Simulation summary

| Formula | Symmetry | Case | Method | Remark | Theoretical minimum vertical band gap [eV] | measured |
|---|---|---|---|---|---|---|
| CuCd2InSe4 | Cm | - | HISS | - | 1.076 | CuCd2InSe4 (alloy, F-43m): band gap = 1.05 eV |
| K2HgGeSe4 | I-42m | (100)-oriented surface, 7.9-Å-thick slab | HISS | - | 3.424 | - |
| B4P2AsSb | Cm | (010) surface, 5.0 Å film | HSE03 | - | 0.472 | - |
| InAlSe2 | P-1 | (010) surface, 20.2 Å film | DFT (LDA) | - | 1.130 | - |
| Mg2CdHgSe4 | P3m1 | (11-20) surface, 8.6 Å film | DFT-PBEsol | - | 1.597 | - |
| Ba2CaSeO6 | Fm-3m | (110)-oriented surface, 11.5-Å-thick slab | HISS+SOC | - | 4.091 | - |
| NaBaHgBi | F-43m | (110)-oriented surface, 11.3-Å-thick slab | DFT-PBEsol | - | 0.733 | - |
| Ca2MoO5 | C2 | (100)-oriented surface, 4.3-Å-thick slab | HSEsol | - | 4.090 | - |
| Ga2AsSb | P2_1 | (100)-oriented surface, 3.8-Å-thick slab | DFT-PBEsol | - | 0.930 | bulk GaAs0.5Sb0.5 (alloy, F-43m): band gap = 0.81 eV |
| kermesite (Sb2OS2) | P-1 | atomically thin sheet, 2-layer slab | HSE06+D3(BJ) | - | 2.390 | - |
| AuAlS2 | P2/c | (110)-oriented surface, 6.3-Å-thick slab | DFT-HSE06 | - | 3.517 | - |
| ScIn3GaN5 | R3m | (11-20) surface, 3.4 Å film | DFT-HSE06 | - | 2.184 | - |
| BaSrTe2 | R3m | (11-20) surface, 11.7 Å film | DFT-r2SCAN | - | 2.179 | - |
| PbZnTe2 | P3m1 | - | r2SCAN+D3(BJ) | - | 0.552 | - |
| CdZn2Se3 | P31m | (10-10)-oriented surface, 12.2-Å-thick slab | DFT-HSE06 | - | 2.512 | - |
| paratellurite (TeO2) | - | (101)-oriented surface, 4.1-Å-thick slab | TM | - | 2.220 | bulk TeO2 (alpha-TeO2 (paratellurite), P41212): smallest direct gap = 3.79 eV (powder, diffuse reflectance spectroscopy) |
| CsBeF3 | P212121 | (100) surface, 4.8 Å film | sX-LDA | - | 8.826 | - |
| BaCuSbSe3 | P2_1/m | (010)-oriented surface, 6.2-Å-thick slab | DFT-PBEsol | - | 0.807 | - |
| Mo2S3Te | C2/m | atomically thin sheet, 1 monolayer | r2SCAN+D3(BJ)-ATM | - | 1.584 | - |
| MgZrO3 | R-3 | (11-20)-oriented surface, 10.7-Å-thick slab | HISS | - | 5.915 | - |
| beta-NaFeO2-type CdGeN2 | - | (010)-oriented surface, 10.3-Å-thick slab | HSEsol+SOC | - | 2.254 | - |
| CaBe2N2 | I4/mcm | (100) surface, 11.1 Å film | DFT-HSE06 | - | 3.205 | - |
| Cd2HgO3 | Imm2 | (010)-oriented surface, 5.4-Å-thick slab | DFT-HSE06 | - | 1.374 | - |
| Cu2CdSiSSe3 | Cm | (010)-oriented surface, 11.9-Å-thick slab | N12-SX | - | 2.069 | - |
| Cs3F2Cl | P-3m1 | (11-20) surface, 11.0 Å film | DFT-r2SCAN | - | 4.785 | - |
| MgBeSe2 | I-42d | (110)-oriented surface, 10.0-Å-thick slab | DFT-HSE06 | - | 3.873 | - |
| SrCo4Ge6 | - | thin film exposing the (001) face, roughly 8 angstroms thick, using the ordered phase's crystallographic axes | OFR2 | doubtful: the gap is so narrow that the bands may be crossed or inverted | 0.134 | - |
| CaAuAs | P63mc | (11-20) surface, 11.0 Å film | DFT-PBEsol | - | 0.533 | - |
| RbTlCdSe2 | C2/m | (010)-oriented surface, 4.4-Å-thick slab | DFT-HSE06 | - | 2.712 | - |
| K2NaNbSe4 | I-42m | (100) surface, 8.0 Å film | HISS | doubtful: the cells may differ in a second way, such as a distortion that only some of them made, so their differences needn't come from the stated change | 2.954 | - |
| KNa4I5 | Immm | (100)-oriented surface, 6.9-Å-thick slab | DFT-PBEsol | - | 2.955 | - |
| RbLiGeF6 | P312 | (11-20) surface, 10.4 Å film | HISS+SOC | - | 6.633 | - |